Simulation summary

crystal, space group, system, lab value, theory, remark, result
V6Mo, R-3, +3% biaxial strain in the (0001) plane, -, GGA-PBEsol, -, "near-Fermi-level density of states (DOS, window half-width ≈ 0.2 eV) 1.463 states/eV per atom; strain energy E_s 13.33 meV/atom; mean in-plane stress σ_∥ (positive = tensile) 5.084 GPa"
Al3P2As, P3m1, -, -, r²SCAN, -, volume per atom 21.2 Å3/atom
TiMo5, Cmmm, -, -, GGA-PBEsol, -, wavenumber of the lowest-lying optical phonon at the Brillouin zone centre (negative if imaginary) 192.3 cm⁻¹
Rb2ZnCl4, I4/mmm, -, -, N12-SX, -, calculated bandgap 4.67 eV
MgGa2Ge, P4/mmm, -, -, PET-OMAD-S (machine-learned potential), -, "elastic constant C44 8.48 GPa; Poisson's ratio (Voigt–Reuss–Hill average) 0.407; polycrystalline P-wave velocity 3.697 km/s; speed of sound (shear waves, polycrystal) 1.466 km/s; θ_D from elastic constants 188.9 K"
Al2C3, C2/m, on the lattice of Mg2C3, -, r²SCAN, -, "near-Fermi-level density of states (DOS, window half-width ≈ 0.2 eV) 0.286 states/eV per atom"
HfSeH2, I4mm, -, -, GGA-PBEsol, -, wavenumber of the lowest-lying optical phonon at the Brillouin zone centre (negative if imaginary) 169.3 cm⁻¹; one-third of the trace of the high-frequency dielectric tensor 9.960; polarization-averaged long-wavelength refractive index 3.156
VMoN2, P312, -, -, TPSS, -, "near-Fermi-level density of states (DOS, window half-width ≈ 0.4 eV) 0.479 states/eV per atom"
ZrRhPdCu, Pmmm, on the lattice of ZrRhPdAu, -, GGA-PBEsol, -, wavenumber of the lowest-lying optical phonon at the Brillouin zone centre (negative if imaginary) 117.5 cm⁻¹
ScAlO3, R-3, -, -, DFT-LDA, -, m_e* 2.49 m_0
ScPd2Cu, P4/mmm, -, -, PET-OMat-S (machine-learned potential), -, Hill shear modulus 55.97 GPa; Hill-averaged Young's modulus 147.7 GPa; elastic constant C11 184.4 GPa; elastic constant C12 111.6 GPa; elastic constant C13 108.5 GPa; elastic constant C33 204.5 GPa
BaSr5Ni2O8, C2, -, -, PBEsol+DMFT, -, largest local d moment surviving at long times in the paramagnet 1.874 Bohr magnetons; max. instantaneous d moment 1.917 Bohr magnetons
MgSnN2, I-42d, -2% uniaxial strain along [100], "unstrained MgSnN2 (alloy, Fm-3m): band gap = 2.3 eV", DSH, -, calculated bandgap 2.41 eV
BaSrY2Se6, Cm, -, -, GGA-PBEsol, -, bulk modulus K 30 GPa
CaAgAsO4, Cmcm, -, -, GGA-PBEsol, without LO-TO splitting, maximum zone-center phonon frequency (no LO-TO splitting) 820 cm⁻¹
Ti3Mo2Pt, P4/mmm, at 2 GPa, -, HSE, -, "near-Fermi-level density of states (DOS, window half-width ≈ 0.2 eV) 0.808 states/eV per atom"
wurtzite CdSe, P6_3mc, -1% biaxial strain in the (10-10) plane, unstrained CdSe (P63mc): volume = 28.05 Å³/atom (diffraction), r²SCAN, -, volume per atom 28.6 Å3/atom
Cd2HgZn3Se6, P3m1, on the lattice of Cd2HgZn3S6, -, r²SCAN+SOC, -, calculated lowest direct band-gap energy E_dir 0.981 eV
Ba3Hf2PbO9, P-3m1, -, -, SevenNet-l3i5 (machine-learned potential), -, Hill shear modulus 81.32 GPa; Hill-averaged Young's modulus 204.7 GPa; elastic constant C11 248.9 GPa; elastic constant C12 85.99 GPa; elastic constant C13 88.92 GPa; elastic constant C33 247.8 GPa
Ba2HFCl2, P-4m2, -, -, GGA-PBEsol, doubtful, harmonic average of the effective mass of holes over crystal directions 2.955 m_0
TaNS, R-3m, -, -, vdW-DF-cx, -, calculated bandgap 0.68 eV
HfPSe, Immm, -, -, PET-OMat-S (machine-learned potential), -, volume per atom 19.1 Å3/atom
RbReCl6, R-3, on the lattice of CsReCl6, -, rev-vdW-DF2, -, "near-Fermi-level density of states (DOS, window half-width ≈ 0.2 eV) 0.637 states/eV per atom; degree of spin polarisation around E_F 99.99 %; max. atomic spin moment m_s 1.529 Bohr magnetons"
Ca2SiGeO6, Fm-3m, -, -, rigid-ion Morse (force field), -, bulk modulus K 224 GPa